First-principles data

With DFT (LDA), we obtain for the (010) surface plane of rubidium superoxide (C2/c, monoclinic) (film 4.5 angstroms in thickness) a N(E) within ~0.2 eV of EF of 1.660 states/eV per atom.
With HISS, we obtain for GaZnAg2Sc4 (R-3m, rhombohedral) a N(E) within ~0.2 eV of EF of 0.445 states/eV per atom.
Calculations on W6Ta (R-3, rhombohedral) with DFT-r2SCAN yield a N(E) within ~0.2 eV of EF of 0.349 states/eV per atom.
With DFT-PBEsol, we obtain for the (0001) surface plane of In3CuAg3 (P6_3/mmc, hexagonal) (film 11.2 angstroms in thickness) a N(E) within ~0.2 eV of EF of 0.393 states/eV per atom.
Calculations on the (100) surface plane of Ni4Ta3 (I4/mmm, tetragonal) (film 7.8 angstroms in thickness) with DFT-HSE06 yield a N(E) within ~0.2 eV of EF of 0.547 states/eV per atom.
With BEEF-vdW, we obtain for the (010) surface plane of Co5IrSc6 (Cmmm, orthorhombic) (film 6.6 angstroms in thickness) a N(E) within ~0.2 eV of EF of 1.079 states/eV per atom, a DOS spin polarization near EF of -43.06 % and a maximum atom-resolved spin moment of 0.833 Bohr magnetons.
With DFT-r2SCAN, we obtain for the (010) surface plane of Zn2Ca3As4 (C2/m, monoclinic) (film 6.2 angstroms in thickness) a N(E) within ~0.2 eV of EF of 0.283 states/eV per atom.
With HSEsol, we obtain for the (101) surface of Co2ZnAl3 (P4/mmm) (10.9 Å film) a N(E) within ~0.2 eV of EF of 0.286 states/eV per atom, a DOS spin polarization near EF of -2.85 % and a maximum atom-resolved spin moment of 1.760 Bohr magnetons.
Calculations on the (101) surface plane of SnV8 (I4/mmm, tetragonal) (film 8.6 angstroms in thickness) with DFT-HSE06 yield a N(E) within ~0.2 eV of EF of 0.625 states/eV per atom.
With DFT-HSE06, we obtain for CuNb2 (P4/nmm, tetragonal) a N(E) within ~0.2 eV of EF of 0.555 states/eV per atom.
Calculations on UAsS (P4/nmm, tetragonal) with DFT-HSE06 yield a N(E) within ~0.2 eV of EF of 0.332 states/eV per atom, a DOS spin polarization near EF of 58.02 % and a maximum atom-resolved spin moment of 2.280 Bohr magnetons. Measurements on it find an ordered moment of 1.2 μB (ZrSiS type, for U).
With MS-B86bl, we obtain for the (101) surface of AuPb3 (I-42m) (8.0 Å film) (remark: doubtful) a N(E) within ~0.2 eV of EF of 0.431 states/eV per atom.
With DFT-PBEsol, we obtain for hexagonal FeGe (P6/mmm) a N(E) within ~0.2 eV of EF of 0.772 states/eV per atom, a DOS spin polarization near EF of -56.05 % and a maximum atom-resolved spin moment of 1.371 Bohr magnetons. As measured, it has an ordered moment of 1.5 μB (B35-type hexagonal kagome (CoSn type), single crystal, for Fe, neutron scattering).
With DFT-r2SCAN, we obtain for the (11-20) surface plane of Ti2MgC (R3m, rhombohedral) (film 7.7 angstroms in thickness) a N(E) within ~0.2 eV of EF of 0.790 states/eV per atom.
Calculations on the (110) surface plane of PtYbSb (F-43m, cubic) (film 11.5 angstroms in thickness) with r2SCAN+SOC yield a N(E) within ~0.2 eV of EF of 5.417 states/eV per atom.
Calculations on a (010) surface slab of NiRuMo (thickness: approx. 8 Å, indexing: ordered cell, substitution: Cu for outermost Ni) with DFT (LDA) yield a N(E) within ~0.2 eV of EF of 0.781 states/eV per atom.
With DFT-PBEsol, we obtain for the (100) surface of HfNb2Sn (P21/m) (8.5 Å film) a N(E) within ~0.2 eV of EF of 0.892 states/eV per atom.
With HISS, we obtain for SrAu2Cu (R-3m) a N(E) within ~0.2 eV of EF of 0.220 states/eV per atom and an average band velocity magnitude at EF of 9.878 10⁵ m/s.
Calculations on the (010) surface plane of CoTa (Cmcm, orthorhombic) (film 4.1 angstroms in thickness) with SOGGA yield a N(E) within ~0.2 eV of EF of 1.462 states/eV per atom.
Calculations on the (100) surface of NbWMo4 (Cmm2) (7.9 Å film) with DFT-PBEsol yield a N(E) within ~0.2 eV of EF of 0.881 states/eV per atom.
Calculations on the (11-20) surface plane of ZnAuMgBa (R3m, rhombohedral) (film 7.0 angstroms in thickness) with DFT-r2SCAN (remark: doubtful) yield a N(E) within ~0.2 eV of EF of 0.602 states/eV per atom.
With DFT-HSE06, we obtain for a (10-10) surface slab of Ga2Pd2ScLa (film thickness ~12 Å) a N(E) within ~0.2 eV of EF of 0.537 states/eV per atom.
Calculations on the (10-10) surface plane of MoTa2N3 (P-62m, hexagonal) (film 13.4 angstroms in thickness) with DFT-PBEsol yield a N(E) within ~0.2 eV of EF of 0.492 states/eV per atom.
Calculations on the (110) surface of TiIr2In (P4/mmm) (4.2 Å film) with DFT-PBEsol yield a N(E) within ~0.2 eV of EF of 0.846 states/eV per atom.
Calculations on the (11-20) surface plane of GaPd2Ba (R-3m, rhombohedral) (film 6.6 angstroms in thickness) with r2SCAN+SOC yield a N(E) within ~0.2 eV of EF of 0.452 states/eV per atom.
With r2SCAN+SOC, we obtain for the (110) surface of YScAuAg (P4mm) (7.3 Å film) a N(E) within ~0.2 eV of EF of 0.859 states/eV per atom.
With DFT-r2SCAN, we obtain for the (010) surface of La2CuSi2 (C2/m) (8.4 Å film) a N(E) within ~0.2 eV of EF of 0.673 states/eV per atom.
Calculations on the (10-11) surface plane of In2Ti2N (R-3m, rhombohedral) (film 8.1 angstroms in thickness) with HISS yield a N(E) within ~0.2 eV of EF of 0.350 states/eV per atom.
Calculations on a (100) surface slab of CoIr4Ru4 (thickness: approx. 8 Å, indexing: ordered cell, substitution: Pt for outermost Ir) with DFT-HSE06 yield a N(E) within ~0.2 eV of EF of 0.598 states/eV per atom, a DOS spin polarization near EF of -1.69 % and a maximum atom-resolved spin moment of 2.363 Bohr magnetons.
Calculations on TiNiSi2 (P4/nmm) with r2SCAN+rVV10 yield a N(E) within ~0.2 eV of EF of 0.681 states/eV per atom.
Calculations on the (010) surface plane of Au3Pd4 (Immm, orthorhombic) (film 3.9 angstroms in thickness) with DFT-PBEsol yield a N(E) within ~0.2 eV of EF of 1.178 states/eV per atom.
Calculations on the (10-10) surface plane of Rh2Mg (P6_3/mmc, hexagonal) (film 13.2 angstroms in thickness) with rev-vdW-DF2 yield a N(E) within ~0.2 eV of EF of 0.883 states/eV per atom.